First-principles data

Within GGA-PBEsol, hexagonal TaNb2CN2 (P-6m2) is found to have a C33 of 819.6 GPa, a C44 of 178.8 GPa, a direction-averaged Drude plasma frequency of 3.984 eV, a basal-plane Drude plasma energy ħω_p of 4.707 eV, an intraband plasma frequency ωp (E ∥ c) of 1.817 eV and a directionally averaged resistivity–mean free path product of 13.61 10⁻¹⁶ Ω m².
Within r²SCAN, tetragonal CuPt (P4/mmm) (sheared by +0.75% between the [100] and [001] axes) is found to have an average distance from each atom to its closest neighbor of 2.569 Å, a minimum first-shell coordination distance d_min of Pt of 2.624 Å and a longest Pt bond length in the first coordination shell of 2.828 Å.
Within LDA, IrCo2 (P-3m1) (+1.6% biaxial strain in the (0001) plane, other dimensions held) is found to have a total magnetic moment per atom of 1.03 μB/atom.
Within GFN1-xTB (tight binding), trigonal InGaAl4As6 (P3m1) is found to have an atomic volume of 22.7 Å3/atom.
trigonal NbMo2N3 (P-3m1) was studied in MACE-MPA-0 (machine-learned potential), where its lowest optical phonon frequency at Γ (imaginary shown as negative) equals 72.68 1/cm.
hexagonal Au4CuAl5 (P-6m2) was studied in MACE-MPA-0 (machine-learned potential) (remark: doubtful: it relaxed to a cell whose proportions differ from the given one's by over 8%), where its atomic volume equals 16.9 Å3/atom.
trigonal HfVS4 (P-3m1) ((0001) biaxial strain, ε = -2%) was studied in PBE+D3(BJ), where its unit-cell parameter a equals 3.364 Å, its lattice parameter c equals 22.47 Å, its density equals 5.394 g cm⁻³, its average distance from each atom to its closest neighbor equals 2.435 Å, its minimum first-shell coordination distance d_min of S equals 2.380 Å and its longest S bond length in the first coordination shell equals 2.490 Å.
Within vdW-DF-cx, rhombohedral Mg2PBr (R3m) is found to have an atomic volume of 27.9 Å3/atom.
Within r²SCAN, a nanosheet of TiSSe (constrained to the MoSSe lattice) is found to have a valence band maximum below the vacuum level of 6.06 eV.
As measured, SiO2 (P3221) has an optical gap of 8.5 eV (the onset of absorption, not the exciton's peak, at 80 K, by optical absorption, on a single crystal). SiO2 (P6422) was studied in GW (G₀W₀@PBEsol), where its calculated Eg equals 8.67 eV.
orthorhombic TiSiO4 (titanium orthosilicate) (Cmmm) ((001) biaxial strain, ε = +0.8%) was studied in GGA-PBE, where its unit-cell parameter a equals 6.346 Å, its cell parameter along the b axis equals 6.411 Å, its lattice parameter c equals 2.793 Å, its density equals 4.090 g cm⁻³, its average distance from each atom to its closest neighbor equals 1.845 Å and its minimum first-shell coordination distance d_min of Ti equals 1.927 Å.
Within LDA (VWN), manganese aluminium boride MAB phase (Cmmm) is found to have a total magnetic moment per atom of 0.07 μB/atom.
Sc4InN5 (C2/m) was studied in r²SCAN, where its unit-cell parameter a equals 10.63 Å, its cell parameter along the b axis equals 3.219 Å, its lattice parameter c equals 7.857 Å, its density equals 5.169 g cm⁻³, its average distance from each atom to its closest neighbor equals 2.232 Å and its conventional unit cell angle β equals 119.3 degrees.
orthorhombic Sr3HfF10 (Pmmm) was studied in AM05, where its atomic volume equals 13.2 Å3/atom.
Within PET-OMat-S (machine-learned potential), monoclinic Nb4AlN5 (C2/m) is found to have a formation enthalpy of -0.99 eV/atom.
monoclinic zirconium(IV) oxide (P2_1/c) (at p = 7.5 GPa) was studied in r²SCAN, where its H − H(P42/nmc) equals -6.060 meV/atom.
monoclinic Ru3AuAlB7 (Pm) was studied in PET-MAD-S 1.6 (machine-learned potential) (remark: without LO-TO splitting), where its ω_max(Γ) equals 776 1/cm.
triclinic Ga2ScAlO6 (P1) was studied in r²SCAN, where its effective mass of electrons equals 0.37 m₀.
tetragonal Sr3HfZr2O9 (P4/mmm) (-1% [001] uniaxial strain) was studied in r²SCAN, where its atomic volume equals 14.1 Å3/atom.
Within LDA, tetragonal La2NiAlO6 (P4/mmm) (remark: doubtful) is found to have a total magnetic moment per atom of 0.02 μB/atom.
Within MACE-MPA-0 (machine-learned potential), KLiNb2O6 (R32) is found to have a lowest optical phonon frequency at Γ (imaginary shown as negative) of -222.0 1/cm.
In the lab, unstrained ZnGeN2 (orthorhombic, Pna21) shows a band gap of 3.3 eV (direct). trigonal ZnGeN2 (zinc germanium dinitride) (P3m1) (+2.4% [11-20] uniaxial strain) was studied in B3LYP (remark: doubtful: the step to a band edge, which was taken from another method's bands, may not hold here), where its calculated lowest direct bandgap equals 0.546 eV.
monoclinic IrPtSi2 (P2_1/m) ((001) biaxial strain, ε = -1.5%) was studied in revTPSS, where its average DOS within approximately ±0.2 eV of the Fermi level equals 0.130 states/eV per atom.
tetragonal NaYBiI (P4/mmm) was studied in MACE-MPA-0 (machine-learned potential), where its C44 equals 11.97 GPa, its Hill-averaged Poisson ratio equals 0.286, its isotropic aggregate VP equals 3.247 km/s, its transverse wave speed cT in a polycrystalline solid equals 1.776 km/s and its Debye temperature ΘD from the average sound velocity equals 184.0 K.
Within GGA-PBEsol, rhombohedral ordered KCl0.5Br0.5 (R-3m) is found to have a calculated lowest direct bandgap of 4.533 eV.
Experimentally, InN (P63mc) has a C12 of 104 GPa (wurtzite, 300 K). Experimentally, InN (P63mc) has a C11 of 225 GPa (film, grazing-incidence inelastic x-ray scattering), a C13 of 108 GPa (film, grazing-incidence inelastic x-ray scattering) and a C33 of 265 GPa (film, grazing-incidence inelastic x-ray scattering). wurtzite indium mononitride was studied in LDA, where its VRH shear modulus G equals 55.33 GPa, its Young's modulus E in the Hill approximation equals 147.4 GPa, its C11 equals 226.4 GPa, its C12 equals 118.0 GPa, its C13 equals 96.28 GPa and its C33 equals 238.8 GPa.
Within GGA-PBE, RuPtPdNi (Pmmm) is found to have an average DOS within approximately ±0.2 eV of the Fermi level of 1.488 states/eV per atom and an average Fermi velocity of 3.041 10⁵ m/s.
hexagonal Ti3Nb2Al3 (P6_3/mcm) ((10-10) biaxial strain, ε = +0.75%) was studied in GGA-PBEsol, where its atomic volume equals 17.1 Å3/atom.
triclinic Mo6PbSe4S4 (P-1) ((001) biaxial strain, ε = +1%) was studied in WC (remark: doubtful: the average over energy may be far from the value at the Fermi level itself, and can even change the other way), where its average DOS within approximately ±0.4 eV of the Fermi level equals 0.450 states/eV per atom.
cubic GeS (germanium(II) sulfide) (F-43m) was studied in GGA-PBEsol (remark: doubtful: it includes the strain energy of another functional's geometry), where its total energy with respect to the Pnma structure equals 381.1 meV/atom.
Within r²SCAN, orthorhombic zinc silicon nitride is found to have a harmonic average of the effective mass of holes over crystal directions of 1.173 m₀.
Within HSE06@PBE, antiperovskite Ca3SbN (+2% [110] uniaxial strain) is found to have a calculated Eg of 1.30 eV.